Calculated properties

compound & space group & case & observed & method & remark & result \\
\hline
stumpflite (PtSb) & - & -1% biaxial strain in the (0001) plane & unstrained PtSb (P63/mmc): volume = 20.20 Å³/atom (diffraction) & DFT-r2SCAN & - & volume 20.7 Å³ per atom \\
ZnPbO$_{2}$ & P4mm, No. 99 & -3% uniaxial strain along [100] & - & DFT (LDA) & - & volume 15.6 Å³ per atom \\
Pd$_{3}$Au$_{5}$ & P4mm, No. 99 & - & - & DFT-r2SCAN & - & mean density of states in a window of roughly ±0.2 eV centred on E$_{F}$ 0.537 states/eV per atom \\
InTaO$_{2}$S$_{2}$ & Cmmm, No. 65 & - & - & AM05 & - & calculated energy gap 0.00 eV \\
BaMg$_{2}$PAs & P4mm, No. 99 & - & - & DFT-PBE & - & volume 29.4 Å³ per atom \\
TaSiC$_{2}$ & P3m1, No. 156 & - & - & DFT-PBE & doubtful: it includes the strain energy of another functional's geometry & formation energy per atom -0.03 eV/atom \\
rock-salt LaSe & Fm-3m & - & bulk modulus = 74 GPa & CHGNet 0.3.0 (machine-learned potential) & - & bulk modulus K 72 GPa \\
ordered Ga$_{0.5}$Al$_{0.5}$Sb & P3m1, No. 156 & +2% biaxial strain in the (11-20) plane & - & vdW-DF & - & volume 32.9 Å³ per atom \\
inverse spinel magnesium orthostannate & Imma, No. 74 & - & - & DFT-PBE & - & calculated minimum direct energy gap 2.580 eV \\
Janus SnSSe & P3m1 & +3.6% uniaxial strain along [11-20] & - & DFT-HSE06 & - & calculated minimum direct energy gap 1.656 eV \\
MgCdZnO$_{3}$ & P3m1, No. 156 & +4.5% uniaxial strain along [0001] & - & DFT-PBE & - & calculated minimum direct energy gap 0.390 eV \\
Nb$_{3}$WO$_{8}$ & Cmmm, No. 65 & +1.5% biaxial strain in the (100) plane & - & DFT-PBEsol & - & volume 11.8 Å³ per atom \\
C7Si5 & C2 & - & - & DFT-PBEsol & - & average distance from the C site to its 4 nearest neighbors 1.787 Å \\
10H-zinc sulphide & - & -1.5% uniaxial strain along [11-20] & unstrained ZnS (10-layer polytype, P63mc): volume = 19.76 Å³/atom (diffraction) & Stillinger-Weber (force field) & - & volume 19.7 Å³ per atom \\
SrZrO3 & P4mm & - & - & DFT-PBEsol & doubtful & direction-averaged hole mass m$_{h}$ (harmonic mean) 1.624 m_0 \\
YSiGeNbS8 & I-4m2 & - & - & DFT-r2SCAN & - & direction-averaged hole mass m$_{h}$ (harmonic mean) 1.101 m_0 \\
Fe$_{3}$CoPt$_{4}$ & C2/m, No. 12 & - & - & DFT-r2SCAN & - & calculated energy gap 0.00 eV \\
alpha-lithium oxide & - & - & - & DFT-PBE & doubtful & direction-averaged hole mass m$_{h}$ (harmonic mean) 1.393 m_0 \\
Ta$_{3}$AlC$_{2}$ MAX phase & - & -1% biaxial strain in the (0001) plane & - & DFT-PBE & - & mean density of states in a window of roughly ±0.4 eV centred on E$_{F}$ 0.178 states/eV per atom; strain energy E$_{s}$ 4.213 meV/atom; average in-plane normal stress (+ tensile, − compressive) -5.148 GPa \\
Al$_{4}$P$_{2}$AsSb & Cm, No. 8 & - & - & PET-OMat-S (machine-learned potential) & - & formation energy per atom -0.43 eV/atom \\
GeTi$_{3}$O$_{8}$ & P$\bar{4}$m2, No. 115 & - & - & SCAN & - & calculated minimum direct energy gap 2.747 eV \\
Mn$_{2}$GaAlPb$_{2}$ & P4mm, No. 99 & - & - & DFT (LDA) & doubtful: it includes the strain energy of another functional's geometry & formation energy per atom 0.20 eV/atom \\
In4PSb3 & P-4m2 & - & - & DFT-PBEsol & - & min. optical phonon freq. at Γ (imag. as negative) 35.62 cm^-1 \\
4H-tin disulfide & P6$_{3}$mc, No. 186 & - & band gap = 2.22 eV (4-layer polytype, optical absorption) & LDA (VWN) & - & calculated energy gap 0.87 eV \\
BiMnO$_{3}$ (bismuth manganite) & R3m, No. 160 & - & BiMnO3 (perovskite): density = 8.43 g/cm³ (from unit-cell volume) & DFT-PBE & - & crystallographic density D$_{x}$ 7.983 g/cm³; mean NN distance 2.024 Å; lattice parameter along the a axis 5.609 Å; c lattice constant 7.143 Å; average distance from the Mn site to its 6 nearest neighbors 2.019 Å \\
NbSi2C2Sn & P3m1 & - & - & DFT-PBEsol & - & crystallographic density D$_{x}$ 5.512 g/cm³; mean NN distance 2.028 Å; lattice parameter along the a axis 3.151 Å; c lattice constant 10.22 Å; average distance from the Nb site to its 3 nearest neighbors 2.644 Å \\
ZnSnF$_{6}$ (zinc hexafluorostannate) & Pm, No. 6 & +1% biaxial strain in the (100) plane & - & PBE+D3(BJ) & - & strain energy E$_{s}$ 0.731 meV/atom; average in-plane normal stress (+ tensile, − compressive) 0.847 GPa \\
ordered InTe$_{0.5}$S$_{0.5}$ & Ima2, No. 46 & at 1 GPa & - & PET-OMat-S (machine-learned potential) & - & volume 29.2 Å³ per atom \\
AlBNSb & Pmm2, No. 25 & - & - & DFT-PBEsol & - & lattice parameter along the a axis 2.767 Å; unit-cell edge length b 3.780 Å; c lattice constant 5.517 Å; crystallographic density D$_{x}$ 4.996 g/cm³; mean NN distance 1.887 Å \\
MgZn4O5 & Cm & +1% biaxial strain in the (100) plane & - & rigid-ion Morse (force field) & - & strain energy E$_{s}$ 1.259 meV/atom; average in-plane normal stress (+ tensile, − compressive) 1.717 GPa \\
glaserite-type K$_{3}$NaSe$_{2}$O$_{8}$ & P$\bar{3}$m1, No. 164 & +3% uniaxial strain along [1-100] & - & DFT-PBEsol & without LO-TO splitting & highest Γ-point phonon frequency 902 cm^-1 \\
FeCu$_{2}$PtNi$_{4}$ & P4mm, No. 99 & - & - & DFT-r2SCAN & - & mean density of states in a window of roughly ±0.2 eV centred on E$_{F}$ 0.835 states/eV per atom; spin polarisation near the Fermi level -53.76 %; maximum spin magnetic moment on a single atom 3.175 μ_B \\